DFT results

Q: What does r2SCAN give for K$_2$TlSbO$_3$ (Cm, no. 8)?
A: The computed band gap is 2.27 eV.

Q: What does r2SCAN+rVV10 give for Cs2WBr6 (Fm-3m)?
A: The computed band gap is 0.21 eV.

Q: What does r2SCAN+D4 give for trigonal Te (P3121)?
A: The computed band gap is 0.00 eV.
In the lab, it shows a band gap of 0.33 eV (298 K).

Task: estimate the DD-RSH-CAM with spin-orbit coupling result for double perovskite Cs$_2$NaBiCl$_6$.
Answer: computed band gap 5.30 eV
In experiments on it, the optical gap is 3.42 eV (UV-vis absorption).

Q: What does HSE06 give for ordered TiNI$_{0.5}$Br$_{0.5}$ (Cmcm, no. 63)?
A: The computed band gap is 0.66 eV.

Q: What does HSE06 give for Cs2IrTlH6 (Fm-3m)?
A: The computed band gap is 2.91 eV.

Task: estimate the r2SCAN result for MgPd$_6$SnB (P4/nmm, no. 129).
Answer: computed band gap 0.00 eV

Task: estimate the HSE06 result for Ca3Hg2I6 (R-3m).
Answer: computed band gap 2.75 eV

Q: What does HSE06 give for MgAlBO4 (Pnma)?
A: The computed band gap is 8.34 eV.

Task: estimate the r2SCAN+rVV10 result for rock-salt YSe.
Answer: computed band gap 0.00 eV
When it is measured, the band gap is 0 eV (a metal, no gap).

Task: estimate the HSE06 result for La$_2$CSe (R-3m, no. 166).
Answer: computed band gap 0.37 eV

Task: estimate the r2SCAN+rVV10 result for AgBiS$_2$ (Fd-3m, no. 227).
Answer: computed band gap 1.04 eV
Measurements on AgBiS2 (phase not stated) find a band gap of 0.9 eV (reflectivity).

Task: estimate the r2SCAN result for FrUTaO$_6$ (P2/c, no. 13).
Answer: computed band gap 2.02 eV

Task: estimate the HSE06 result for Ga$_3$AsS$_3$ (Pmn2$_1$, no. 31).
Answer: computed band gap 2.00 eV

Task: estimate the HSE06 result for K$_2$PtI$_6$ (Fm-3m, no. 225).
Answer: computed band gap 1.09 eV
Measurements on K2PtI6 (P4/mnc) find an optical gap of 1.36 eV (powder).

Task: estimate the HSE06 result for BiB$_3$S$_6$ (R3, no. 146).
Answer: computed band gap 3.06 eV